Calculated properties

At the r²SCAN+rVV10 level, Y₄AgHg₂In(112̄0) surface (No. 166) (5.2 Å film) (remark: doubtful) shows a density of states within about 0.2 eV of the Fermi level of 1.135 states/eV per atom.

At the r²SCAN+D3(BJ) level, the point defect V_As⁰ (next to 2 Ga and 2 In) in InGa₂AlAs₄ (No. 115) (64-atom cell) shows a net spin moment of the cell of 1 μB and a largest spin moment on one atom of 0.083 μB.

At the HSE06@PBE level, wurtzite AlN shows a calculated band gap of 5.5 eV. In the lab, it shows a band gap of 6.2 eV (2H, direct).

At the DFT-PBE level, Hf₅ZrC₂N₄ (No. 65) shows a mean distance from Hf to its 6 nearest neighbours of 2.289 Å.

According to DFT-PBE, In₂GaAlAs₄ (No. 25) has an elastic Debye temperature of 277.8 K.

At the optB88-vdW level, a neutral W-on-Nb antisite in NbWS4 (P-6m2) (24-atom cell, from the pure elements) (remark: doubtful: it includes the strain energy of another functional's geometry) shows a formation energy of 0.4 eV.

At the DFT-PBEsol level, ordered Ga₀.₅Al₀.₅N (No. 166) shows a volume of 9 Å³/atom.

According to MACE-MPA-0 (machine-learned potential), HfTi₂SiO₈ (No. 6) has a volume of 10 Å³/atom.

According to PET-OMat-S (machine-learned potential), Hf₂ZrW₂N₅ (No. 44) has a highest zone-centre vibration of the computed cell of 621.1 cm⁻¹.

According to LDA+U, TaVO₅(010) surface (No. 11) (3.7 Å film) has an ionization energy of 6.9 eV.

According to DFT-PBEsol, Co₃Si(0001) surface (No. 194) (3.9 Å film) has a work function of 5.0 eV.

According to DFT-PBE, the (010) surface of Sc3Al2N5 (Immm) (6.6 Å film) has a mean distance to the nearest neighbour of 2.116 Å, a distance between the film's outermost nuclei of 4.492 Å and a shortest distance between two atoms of 2.016 Å.

At the DFT-PBE level, 2H delafossite CuInO₂(112̄0) surface (8.4 Å film) shows a mean distance to the nearest neighbour of 1.915 Å, a distance between the film's outermost nuclei of 6.721 Å and a shortest distance between two atoms of 1.827 Å.

According to DFT-PBEsol, Na6CdBr8 (Fm-3m) has a formation energy of -1.5 eV/atom.

According to PET-OMat-S (machine-learned potential), hexagonal close-packed Pd has a volume of 15 Å³/atom. In the lab, Pd (Fm-3m) shows a volume of 14.75 Å³/atom (diffraction).

According to DFT (LDA), α-ThSiO₄(110) surface (10.1 Å film) has an electron affinity of 3.2 eV.

At the DFT-PBE level, ordered Si₀.₅Ge₀.₂₅Sn₀.₂₅(112̄0) surface (No. 160) (8.3 Å film, hydrogen-capped) shows an electron affinity of 3.4 eV.

At the DFT (LDA) level, rock-salt ScS (Fm-3m) shows a density of states within about 0.2 eV of the Fermi level of 0.543 states/eV per atom and a mean Fermi velocity of 7.104 10⁵ m/s.

At the DFT-PBE level, CdSb₄ (No. 14) shows a calculated band gap of 0.0 eV.

At the DFT (LDA) level, the point defect Sn_Bi in rhombohedral perovskite BiAlO₃ (1 in 8) (remark: doubtful: it includes the strain energy of another functional's geometry) shows a substitution energy of 0.5 eV.

At the HSE06@PBE level, GaAl₂As₂P(010) surface (No. 8) (10.0 Å film) shows an ionization energy of 5.7 eV.

At the DFT-r2SCAN level, Zr substituting for Ca in C15 CaAl2 (Fd-3m) (25% Zr) shows a density of states within about 0.4 eV of the Fermi level of 0.420 states/eV per atom.

At the DFT (LDA) level, a neutral Se-on-Mo antisite in 2H-MoSe2 (P63/mmc) (24-atom cell) shows a calculated gap between filled and empty levels of 0.000 eV.

At the DFT-r2SCAN level, the point defect O_N (site 1 of 2) in Hf₄CN₃ (No. 166) (1 in 12) shows a lattice constant a of 3.214 Å, a lattice constant c of 31.51 Å, a mean distance from the doped site to its 6 nearest neighbours of 2.353 Å and a change in volume per atom of 0.157 %.

At the PBE+D3 level, hcp Zn (P63/mmc) shows a density of states within about 0.4 eV of the Fermi level of 0.195 states/eV per atom.

According to DFT-r2SCAN, a (001)-oriented slab of FeMoSi₂ (about 9 Å thick (on the ordered crystal's own axes), with Cr for the outermost Mo) has a density of states within about 0.2 eV of the Fermi level of 0.511 states/eV per atom, a spin polarisation near the Fermi level of -10.79 % and a largest spin moment on one atom of 3.071 μB.

According to DFT (LDA), the point defect Pd_Ni in IrCo₂NiAl₄ (No. 123) (1 in 4) (remark: doubtful) has a net spin moment of the cell of 0.001 μB.

At the PET-MAD-S 1.6 (machine-learned potential) level, ZnAg (No. 12) shows a volume of 16 Å³/atom. Experiment gives ZnAg (Pm-3m) a volume of 15.72 Å³/atom (diffraction).

According to HSE06@PBE, a (112̄0)-oriented slab of LiInS₂ (about 8 Å thick (on the ordered crystal's own axes), with Se for the outermost S) has an electron affinity of 3.6 eV.

At the DFT-PBEsol level, YSc (P-6m2) shows a density of states within about 0.2 eV of the Fermi level of 1.902 states/eV per atom and a mean Fermi velocity of 2.608 10⁵ m/s.

According to DFT-PBE, the point defect V_S⁰ (3-fold site) in a sheet of Cd₂SbPS₆ (30-atom cell) (remark: doubtful) has an ionization energy of 6.0 eV.

According to DFT-PBE, the point defect Hf_Ti in B27 TiSi (1 in 16) has a density of states within about 0.4 eV of the Fermi level of 0.417 states/eV per atom.